Computed values

Within r2SCAN, Ba4InTaO8 in Cmmm is found to have a magnetic moment of 0.00 μB per atom.

Ag3BiTe4 in P2/m was studied in r²SCAN+rVV10, where its density equals 7.53 g/cm³, its energy above competing phases equals 73 meV/atom, its cohesive energy equals 2.82 eV/atom and its states at Fermi level equals 0.04 per eV per atom.

Within r²SCAN, initial state alone, AuGeTe in Pmn21 (element: Te) is found to have a mean initial-state estimate of the Te 3d5/2 binding energy of 572.29 eV and a range of the initial-state estimates of Te 3d5/2 over the sites of 0.00 eV.

The (111) surface of YPdAg in Pmma was studied in r2SCAN, where its surface energy equals 0.90 J/m².

Within r2SCAN, ThCu2Ge2 in I4/mmm is found to have a density of 9.56 g/cm³, an energy above competing phases of -48 meV/atom, a cohesive energy of 4.81 eV/atom and a states at Fermi level of 0.30 per eV per atom.

Within r²SCAN+rVV10, the (10-14) face of KLaTe2 in R-3m (atoms: as cut) is found to have a semilocal ionisation energy of 4.68 eV and a semilocal electron affinity of 2.77 eV.

Within r2SCAN, YMgGa in P-62m is found to have a magnetic moment of 0.00 μB per atom.

CaNi2Cu3 in P6/mmm was studied in r2SCAN, where its calculated band gap equals 0.00 eV.

Y5Tl3 in P63/mcm was studied in r²SCAN+rVV10, where its density equals 7.60 g/cm³, its energy above competing phases equals 12 meV/atom, its cohesive energy equals 4.08 eV/atom and its states at Fermi level equals 1.07 per eV per atom.

Within r2SCAN, TmFeAl in Amm2 is found to have a volume of 17.7 Å³ per atom.

Zn16Sn16As24N8Cl in P2 (spin polarization neglected) was studied in r2SCAN, where its density equals 5.73 g/cm³, its cohesive energy equals 2.93 eV/atom and its states at Fermi level equals 0.087 per eV per atom.

Within HSE06, TbAgTe2 in P-421m (remark: 4f levels left out) is found to have a calculated band gap of 1.49 eV.

A neutral O-site vacancy in CaBeO2 in I-42d (O-rich conditions) was studied in r2SCAN, where its formation energy equals 7.22 eV.

Within r²SCAN+rVV10, hexagonal ZrO is found to have a magnetic moment of 0.00 μB per atom.

Within r2SCAN, La3Ni6Si2 in Im-3m is found to have a shear modulus of 52 GPa and a Young's modulus of 134 GPa.

Within HSE06, LiPbInO4 in Imma is found to have a calculated least direct gap of 2.63 eV.

Within QSGW, MgBeTe2 in I-42d is found to have a calculated band gap of 3.91 eV.

Within r2SCAN, the (011) surface of BaGd2ZnO5 in Pnma is found to have an ionization energy of 4.60 eV.

In the lab, BaTe (Fm-3m) shows a volume of 42.62 Å³/atom (diffraction). NaCl-type BaTe was studied in r2SCAN, where its volume equals 44.1 Å³ per atom.

Within r²SCAN+rVV10, the (0001) face of beta-ZrNBr is found to have a semilocal electron affinity of 4.68 eV and a semilocal ionisation energy of 6.39 eV.

Within BEEF-vdW, on RPBE's structures, the (023) face of Pt5Ge in C2/m is found to have an adsorption energy of CO by BEEF-vdW of -1.53 eV.

Within r2SCAN, the (0001) surface of Mo2Ga2C in P63/mmc is found to have an adsorption energy of whole H2O in r2SCAN of -0.69 eV.

Within r²SCAN+rVV10, SrGeSe2 in Pmc21 is found to have a volume of 25.9 Å³ per atom.

Within r²SCAN+rVV10, Mg4ZnO5 in C2/m is found to have a formation energy of -2.74 eV per atom.

1T-ZrTe2 was studied in r²SCAN+rVV10, where its elongation of the equilibrium shape equals 1, its flatness of the equilibrium shape equals 3.219, its share of the equilibrium shape on its main form of face equals 54 %, its mean surface energy of the equilibrium shape equals 0.36 J/m², its formation energy of a 5 nm particle equals -0.947 eV per atom and its sphericity of the equilibrium shape equals 0.75.

La2Cu(SeO3)4 in P21/c was studied in r2SCAN, where its bulk modulus equals 52 GPa.

Hf3Co2Au3 in P4/mmm was studied in r2SCAN, where its largest atomic moment equals 1.63 μB, its magnetisation equals 0.18 T, its size of the spin polarisation at Fermi level equals 33 % and its lead of parallel spins over the best other order equals 21 meV per magnetic atom.

Within r2SCAN, Lu8FeGe3O20 in P1 is found to have a shear modulus of 56 GPa and a Young's modulus of 140 GPa.

Zr5NiSn3 in P63/mcm was studied in PBEsol, where its density equals 7.87 g/cm³, its energy above competing phases equals 9 meV/atom and its states at Fermi level equals 0.90 per eV per atom.

When Sr2Ge (Pnma) is measured, the volume is 33.67 Å³/atom (diffraction). Within HSE06, orthorhombic Sr2Ge is found to have a volume of 33.9 Å³ per atom.

CaGa2Sb2 in R-3m was studied in r2SCAN, where its bulk modulus equals 48 GPa.

Cu16Cd7CrSn8Te16S16 in Fmm2 was studied in r²SCAN+rVV10, where its shear modulus equals 20 GPa and its Young's modulus equals 55 GPa.